- LaMg<sub>2</sub> in P6<sub>3</sub>/mmc, No. 194: DFT-PBEsol V/N 27 Å³ per atom [measured: LaMg2 (Fd-3m): volume = 28.49 Å³/atom (295 K, diffraction)]
- Li<sub>2</sub>NbO<sub>6</sub>Sb in R3, No. 146, R3-type order, 100% pairs of dissimilar atoms: DFT (LDA) V/N 10 Å³ per atom
- BiFe<sub>4</sub>NaO<sub>8</sub> in R3m, No. 160: DFT-PBE (remark: not the ground state) formation energy per atom -1.2 eV/atom
- C<sub>2</sub>Ge<sub>2</sub>Si<sub>3</sub>Ta in Pm, No. 6, +1.6% strain along the [100] axis, no transverse cell relaxation: DFT-PBEsol calculated bandgap 0.0 eV
- CdMg<sub>3</sub>O<sub>4</sub> in Cm, No. 8, +3.6% shear deformation between [010] and [001]: MACE-MPA-0 (machine-learned potential) E<sub>strained</sub> − E<sub>unstrained</sub> 1.724 meV/atom, τ<sub>shear</sub> 1.170 GPa
- wurtzite AlAs in P6<sub>3</sub>mc, No. 186, under uniaxial strain of +1.5% in the [1-100] direction: GW (G₀W₀@PBEsol) calculated E<sub>g</sub> (direct) 2.437 eV [measured: unstrained AlAs (zinc blende, F-43m): smallest direct gap = 3.03 eV (300 K)]
- MgO<sub>2</sub>Zn in R3m, No. 160, ε<sub>biax</sub> = +1.2% in the (0001) plane: PET-OMAD-S (machine-learned potential) E<sub>strained</sub> − E<sub>unstrained</sub> 2.511 meV/atom, mean in-plane normal stress in the tension-positive convention 2.813 GPa
- C<sub>3</sub>GeSi<sub>4</sub> in Amm2, No. 38, under uniaxial strain of +0.8% in the [010] direction: SevenNet-0 (machine-learned potential) V/N 13 Å³ per atom